| Formula | Space group | Case | measured | Theory | Remark | Result |
|---|---|---|---|---|---|---|
| Mn1 Ni6 | C2/m, #12 | on the lattice of MnFe6 | - | HISS | - | theoretical band gap 0.00 eV |
| TlSe-type InGaTe2 | - | -2% biaxial strain in the (100) plane | - | SOGGA | - | energy relative to the unstrained cell 5.517 meV/atom; mean in-plane stress, positive in tension -1.601 GPa |
| alpha-Zn2V2O7 | C2/c, #15 | - | Zn2V2O7 (C2/m): volume = 12.71 Å³/atom (diffraction) | PET-OMat-S (machine-learned potential) | - | volume 14.1 Å³/atom |
| TaCu3 | Pmmn | - | - | EAM (force field) | doubtful: it relaxed to a cell whose proportions differ from the given one's by over 8% | bulk modulus 158 GPa |
| Pd1 Si2 Sr1 | Cmcm, #63 | - | - | SevenNet-0 (machine-learned potential) | - | lowest optical phonon at the zone centre (negative if imaginary) 53.97 cm⁻¹ |
| LiNbO3-type ZnGeO3 | R3c | - | - | PBEsol | - | onset of strong absorption (10 per μm) 3.485 eV; reflectance at 589 nm 15.92 %; refractive index at 589 nm 2.328; extinction coefficient at 589 nm 0.018; refractive index at 193 nm 2.301; extinction coefficient at 193 nm 0.701 |
| Pt2 S2 Se1 Te1 | P2_1/m, #11 | at 1 GPa | - | r2SCAN+D3(BJ) | - | volume 20.4 Å³/atom |
| ZnN6 | C2 | -1% biaxial strain in the (001) plane | - | DD-r2SCANH | - | theoretical smallest direct gap 6.807 eV |
| SnCdSeTe | P63mc | on the lattice of SnZnSeTe | - | GLLB-SC | - | mean electron mass 0.29 m_e |
| Ag3 Al5 Ir1 Pt1 | P4mm, #99 | on the lattice of IrPtNi3Al5 | - | BEEF-vdW | - | density of states within about 0.2 eV of the Fermi level 0.301 states/eV per atom |
| Ca1 F1 H1 | P-43m, #215 | - | - | WC | - | onset of strong absorption (10 per μm) 3.672 eV; reflectance at 589 nm 8.599 %; refractive index at 589 nm 1.830; extinction coefficient at 589 nm 0.000; refractive index at 193 nm 1.644; extinction coefficient at 193 nm 1.030 |
| Al1 Co2 Mn1 | Fm-3m, #225 | - | - | HSE06 | doubtful | shear modulus (Hill average) 72.46 GPa; Young's modulus (Hill average) 172.2 GPa; elastic constant C11 146.3 GPa; elastic constant C12 64.82 GPa; elastic constant C44 106.5 GPa; Poisson's ratio (Hill average) 0.188 |